First-principles data

Q: What does PBE give for W3MoSe8 [Pmm2] (+2.4% uniaxial strain along [010]) (remark: doubtful)?
A: The mean electron effective mass is 0.77 electron masses.

Q: What does optB86b-vdW give for Nb2CS MAX phase [P63/mmc]?
A: The density of states within about 0.2 eV of the Fermi level is 0.416 states/eV per atom.

Task: estimate the MACE-MPA-0 (machine-learned potential) result for zinc-blende GeC.
Answer: energy relative to the Cm structure -330.1 meV/atom

Q: What does PET-MAD-S 1.6 (machine-learned potential) give for Sn2Ge3Si3 [Cm, No. 8] (uniaxially strained by -0.5% along [100])?
A: The volume is 24.5 Å³ per atom.

Task: estimate the PBE result for La3Re2O10 [C2/m, No. 12] ((001)-plane biaxial strain: -2.25%, cell clamped out of plane) (remark: doubtful: the average over energy may be far from the value at the Fermi level itself, and can even change the other way).
Answer: density of states within about 0.4 eV of the Fermi level 0.190 states/eV per atom

Q: What does rev-vdW-DF2 give for W4SSe6Te [Cm, No. 8] ((100)-plane biaxial strain: -2.25%, cell clamped out of plane) (remark: doubtful)?
A: The mean electron effective mass is 0.43 electron masses.

Task: estimate the PBEsol result for TiMoN2 [P-6m2, No. 187] ((10-10) biaxial strain, ε = -3%).
Answer: lattice constant c 5.363 Å, density 7.712 g/cm³, mean distance to the nearest neighbour 2.099 Å, shortest distance from Ti to its first shell of neighbours 2.111 Å, longest distance from Ti to its first shell of neighbours 2.132 Å and strain normal to the (10-10) plane 1.865 %

Task: estimate the r2SCAN result for Ga4Al2P3As3 [P3m1, No. 156] (uniaxially strained by -1% along [11-20]).
Answer: mean transverse strain 0.219 %

Task: estimate the LDA (VWN) result for InAl4N5 [R-3m, No. 166] ((0001) biaxial strain, ε = -2.25%).
Answer: hole mass (harmonic mean over directions) 0.667 m_e

Q: What does PET-MAD-S 1.6 (machine-learned potential) give for BaIn4Si3 [P4/mmm] (remark: doubtful: it relaxed to a cell whose proportions differ from the given one's by over 8%; without LO-TO splitting)?
A: The highest zone-center phonon frequency is 295 cm⁻¹.

Task: estimate the PET-OMAD-S (machine-learned potential) result for GeS2 [P42/nmc] (remark: doubtful: it includes the strain energy of another functional's geometry).
Answer: formation energy -0.31 eV per atom
In the lab, GeS2 (P21/c) shows a formation enthalpy of -125 kJ/mol (at 298 K, by fluorine bomb calorimetry).

Q: What does PBEsol give for NaTlO [P63mc] (-0.5% biaxial strain in the (0001) plane)?
A: The strain normal to the (0001) plane is 0.148 %.